formula, symmetry, case, functional, volume [Å³ per atom], experiment
K2S3 (potassium trisulfide), Cmc2_1, +3% biaxial strain parallel to (001), WC, 27.3, unstrained K2S3 (Cmc21): volume 27.08 Å³/atom (diffraction)